{"compound": "Ag₂TaPO₆", "space_group": "C2/m", "method": "DFT (r2SCAN)", "cell volume per atom [Å^3/atom]": 13.3}
{"compound": "WSnS₄", "space_group": "Cm", "method": "r²SCAN+rVV10", "cell volume per atom [Å^3/atom]": 20.9}
{"compound": "In2Ga2BSb5", "space_group": "R3m", "method": "PET-OMAD-S (machine-learned potential)", "cell volume per atom [Å^3/atom]": 28.6}
{"compound": "LuSF", "space_group": "P4/nmm", "experiment": "LuSF (R-3m): volume 18.72 Å³/atom (diffraction)", "method": "B3PW91", "cell volume per atom [Å^3/atom]": 15.6}
{"compound": "InS", "space_group": "Fm3̄m", "system": "under an applied pressure of 1.5 GPa", "experiment": "InS (Pnnm) at ambient pressure: volume 23.29 Å³/atom (diffraction)", "method": "SG4", "cell volume per atom [Å^3/atom]": 21.2}
{"compound": "CS₂", "space_group": "P4₂/mnm", "method": "r²SCAN+D3(BJ)", "cell volume per atom [Å^3/atom]": 26.9}
{"compound": "VPdCoNi", "space_group": "Pmmm", "method": "DFT (r2SCAN)", "cell volume per atom [Å^3/atom]": 11.9}
{"compound": "Ti₄O₅", "space_group": "I4/m", "method": "GFN1-xTB (tight binding)", "cell volume per atom [Å^3/atom]": 10.0}
{"compound": "ordered In₀.₅Al₀.₅P₀.₅As₀.₅", "space_group": "Pmm2", "system": "under an applied pressure of 1.5 GPa", "method": "PET-OMAD-S (machine-learned potential)", "cell volume per atom [Å^3/atom]": 23.5}
{"compound": "Zr₂CoNiBi₂", "space_group": "P4̄m2", "method": "optB88-vdW", "cell volume per atom [Å^3/atom]": 20.3}
{"compound": "RbCdCl₂Br", "space_group": "P4/mmm", "system": "uniaxial [001] strain of +1%", "method": "r²SCAN0", "cell volume per atom [Å^3/atom]": 29.9}
{"compound": "ordered Sr₀.₅Ca₀.₅PdAl₂Si", "space_group": "C2", "system": "(100) biaxial strain, ε = +1.2%", "method": "PET-OMat-S (machine-learned potential)", "cell volume per atom [Å^3/atom]": 19.5}
{"compound": "Cu3Au-type PtNi₃", "system": "uniaxial [110] strain of -1.5%", "method": "MEAM (force field)", "cell volume per atom [Å^3/atom]": 11.9}
{"compound": "TaMo₃S₇Te", "space_group": "P3m1", "method": "rev-vdW-DF2", "cell volume per atom [Å^3/atom]": 19.0}
{"compound": "WSSe", "space_group": "P6̄m2", "method": "PET-OMat-S+D3(BJ) (machine-learned potential)", "cell volume per atom [Å^3/atom]": 18.7}
{"compound": "Co2PtFe4", "space_group": "I4mm", "method": "SevenNet-l3i5 (machine-learned potential)", "cell volume per atom [Å^3/atom]": 12.3}
{"compound": "ZrRh₆Al", "space_group": "P4/mmm", "system": "(001) biaxial strain, ε = +2%", "method": "DFT (r2SCAN)", "cell volume per atom [Å^3/atom]": 14.7}
{"compound": "Cu2CdTiSe2Te2", "space_group": "Fmm2", "method": "DFT (r2SCAN)", "cell volume per atom [Å^3/atom]": 26.0}
{"compound": "Ti2Co3NiAl10", "space_group": "Amm2", "system": "-0.8% uniaxial strain along [010]", "method": "hybrid DFT (HSE06)", "cell volume per atom [Å^3/atom]": 13.4}
{"compound": "CaCdOS", "space_group": "P6₃mc", "method": "DFT (r2SCAN)", "cell volume per atom [Å^3/atom]": 19.6}
{"compound": "TaMoCN", "space_group": "R3̄m", "method": "DFT (r2SCAN)", "cell volume per atom [Å^3/atom]": 10.8}
{"compound": "La₄AgO₇", "space_group": "C2/m", "method": "SevenNet-0 (machine-learned potential)", "cell volume per atom [Å^3/atom]": 16.1}
{"compound": "Sc₃FeGa₃Ge₂", "space_group": "P6̄2m", "system": "(101̄0) biaxial strain, ε = +2%", "method": "SevenNet-l3i5 (machine-learned potential)", "cell volume per atom [Å^3/atom]": 17.4}
{"compound": "Ti₅Pt₄NiGe₅", "space_group": "R3m", "system": "under an applied pressure of 3 GPa", "method": "DFT (PBEsol)", "cell volume per atom [Å^3/atom]": 16.5}
{"compound": "CaLaY2Te4", "space_group": "P2/m", "system": "-0.8% uniaxial strain along [001]", "method": "rev-vdW-DF2", "cell volume per atom [Å^3/atom]": 31.0}
{"compound": "ordered In₀.₈Ga₀.₂Sb", "space_group": "I4̄", "method": "DFT (PBEsol)", "cell volume per atom [Å^3/atom]": 33.3}
{"compound": "Pd₃In₄", "space_group": "C2/m", "method": "DFT (PBEsol)", "cell volume per atom [Å^3/atom]": 20.2}
{"compound": "orthorhombic CV₂", "system": "uniaxial [100] strain of -1%", "experiment": "unstrained CV2 (Pbcn): volume 10.99 Å³/atom (diffraction)", "method": "DFT (r2SCAN)", "cell volume per atom [Å^3/atom]": 10.8}
{"compound": "YbTaO4", "space_group": "I41/amd", "experiment": "YbTaO4 (P2/c): volume 11.96 Å³/atom (diffraction)", "method": "DFT (r2SCAN)", "cell volume per atom [Å^3/atom]": 14.0}
{"compound": "HfZrI4Cl2", "space_group": "C2", "method": "DFT (LDA)", "cell volume per atom [Å^3/atom]": 32.2}
{"compound": "Mn₅CuGa₄", "space_group": "P4/mmm", "method": "DFT (PBEsol)", "cell volume per atom [Å^3/atom]": 12.5}
{"compound": "CaTi₂O₄", "space_group": "Cmcm", "system": "(001) biaxial strain, ε = -0.5%", "experiment": "unstrained CaTi2O4 (Cmcm): volume 10.87 Å³/atom (diffraction)", "method": "DFT (PBEsol)", "cell volume per atom [Å^3/atom]": 10.5}